First-principles data

At the TPSS level, TaV2C2 [R-3m] shows a volume per atom of 11.1 A^3/atom.
At the r2SCAN+D3(BJ) level, Sn3S2Se4 [P-3m1] shows an E_f of -0.48 eV/atom.
At the DFT-r2SCAN level, CoPtNi2 [P4/mmm, No. 123] shows a lowest optical-branch frequency at the BZ center (negative for an imaginary mode) of 151.6 cm-1.
At the DFT-r2SCAN level, TiTaAgC [R3m] (remark: doubtful) shows an electron-phonon resistivity at 300 K of 42.9 μΩ cm.
According to DFT-r2SCAN, AlInTi2 [P4/mmm, No. 123] has a volume per atom of 17.5 A^3/atom.
According to TPSS, InIr2Ti [P4/mmm, No. 123] (constrained to the ScIr2In lattice) has a DOS near EF (about ±0.2 eV) of 0.717 states/eV per atom and an average vF of 3.132 10⁵ m/s.
At the DFT-r2SCAN level, Ba2Sb [Fm-3m, No. 225] (constrained to the Ba2As lattice) shows a DOS near EF (about ±0.2 eV) of 0.640 states/eV per atom and an average vF of 3.824 10⁵ m/s.
At the Stillinger-Weber (force field) level, HgCd4Te5 [Imm2, No. 44] shows a compression modulus of 43 GPa.
At the optB86b-vdW level, BeCN2 [I-4m2, No. 119] (+4.5% isotropic strain within the (001) plane) shows an E_strained − E_unstrained of 19.85 meV/atom and a half-trace of the in-plane stress tensor (compression negative) of 7.075 GPa.
At the PBEsol+SOC level, Mo3S4Se2 [P3m1, No. 156] shows a calculated band gap of 0.00 eV.
At the r2SCAN+D3(BJ) level, Zn2TeS [P1] shows a volume per atom of 24.4 A^3/atom.
According to MACE-MPA-0+D3(BJ) (machine-learned potential), diyttrium triselenide [R-3c, No. 167] has a Hill-averaged shear modulus GH of 20.22 GPa, a Hill Young's modulus EH of 54.48 GPa, an elastic stiffness coefficient c11 of 81.38 GPa, an elastic stiffness coefficient c12 of 49.46 GPa, an elastic stiffness coefficient c13 of 46.40 GPa and an elastic stiffness coefficient c33 of 87.85 GPa.
At the DFT-HSE06 level, magnesium dicarbide [P4_2/mnm, No. 136] (+1% isotropic strain within the (001) plane) shows a calculated band gap of 3.82 eV.
According to SCAN+rVV10, GaCd2AuTe4 [I-42m, No. 121] has a volume per atom of 31.5 A^3/atom.
At the DFT-PBEsol level, yttrium oxytelluride [I4/mmm, No. 139] (-1.6% isotropic strain within the (110) plane) shows a lowest optical-branch frequency at the BZ center (negative for an imaginary mode) of 73.58 cm-1, a mean κ_lat (T = 300 K) of 6.837 W/(m·K), a lattice thermal conductivity perpendicular to the c axis at 300 K of 8.567 W/(m·K) and a lattice thermal conductivity (κxx + κyy + κzz)/3 at 300 K with one isotope per element of 6.920 W/(m·K).
At the DFT (LDA) level, Sr5Ba3Si16 [Pm, No. 6] (remark: doubtful: it includes the strain energy of another functional's geometry) shows an E_f of -0.33 eV/atom.
At the DFT (LDA) level, trinickel aluminide [Fm-3m, No. 225] shows a volume per atom of 10.6 A^3/atom.
According to DFT-HSE06, GaBaKO3 [C2/m, No. 12] has an avg. distance from Ga to its 3 NNs of 1.771 Å.
At the DFT-PBEsol level, Zn7HgS4Se4 [P3m1, No. 156] shows a reciprocal of the direction-averaged inverse hole effective mass of 0.254 mₑ, a Hill-averaged shear modulus GH of 27.94 GPa, a Hill Young's modulus EH of 73.74 GPa, an elastic stiffness coefficient c11 of 105.4 GPa and an elastic stiffness coefficient c12 of 50.83 GPa.
At the PET-MAD-S 1.6 (machine-learned potential) level, Ga4BAs5 [I-4, No. 82] shows an elastic stiffness coefficient c44 of 66.11 GPa, a VRH Poisson's ratio of 0.213, an empirical-model Hv of 7.957 GPa, a polycrystalline P-wave velocity of 5.192 km/s, a transverse elastic wave velocity in the polycrystal of 3.134 km/s and a Debye temperature (elastic) of 376.6 K.
According to DFT-PBEsol, NbZnF6 [P312, No. 149] (20 GPa) has a calculated band gap of 0.00 eV.
According to DFT-PBEsol, GaZn5Zr [P4/mmm, No. 123] has an E_f of -0.03 eV/atom.
At the BEEF-vdW level, AuGeBi [P3m1, No. 156] shows a calculated band gap of 0.00 eV.
Experimentally, Mn (I-43m) at ambient pressure has a volume of 12.20 Å³/atom (diffraction). At the DFT-PBEsol level, elemental manganese [R-3m, No. 166] (5 GPa) shows a volume per atom of 10.2 A^3/atom.
According to DD-RSH-CAM, Al4P3As [P-4m2, No. 115] (+1% isotropic strain within the (001) plane) has a calculated lowest direct bandgap of 2.198 eV.
At the PET-OMAD-S (machine-learned potential) level, ZrZnIn [P63/mmc] (remark: doubtful: the cell is unstable against strain in DFT) shows a Hill-averaged shear modulus GH of 13.14 GPa, a Hill Young's modulus EH of 37.65 GPa, an elastic stiffness coefficient c11 of 120.9 GPa, an elastic stiffness coefficient c12 of 119.5 GPa, an elastic stiffness coefficient c13 of 42.30 GPa and an elastic stiffness coefficient c33 of 188.2 GPa.
When In2HgTe4 (I-4) is measured, the volume is 33.81 Å³/atom (diffraction). According to r2SCAN+D3(BJ), In2HgTe4 [P-42m, No. 111] has a volume per atom of 35.4 A^3/atom.
According to rVV10, YHBrI [P6_3mc, No. 186] (uniaxially strained by -2% along [0001]) has an E_strained − E_unstrained of 1.176 meV/atom and a uniaxial normal stress (compression negative) of -0.796 GPa.
According to WC, ScYLa2O6 [R3, No. 146] (remark: doubtful) has an electron effective mass of 0.71 mₑ.
According to DFT (LDA), Bi2Sn2STe4 [P-3m1, No. 164] has an elastic stiffness coefficient c33 of 55.80 GPa, an elastic stiffness coefficient c44 of 38.64 GPa and a VRH Poisson's ratio of 0.241.
According to DFT-HSE06, YScCSe [P-6m2] has a volume per atom of 18.2 A^3/atom.
According to rVV10, PbB2S3F2 [P31m, No. 157] (remark: doubtful) has a reciprocal of the direction-averaged inverse hole effective mass of 1.264 mₑ.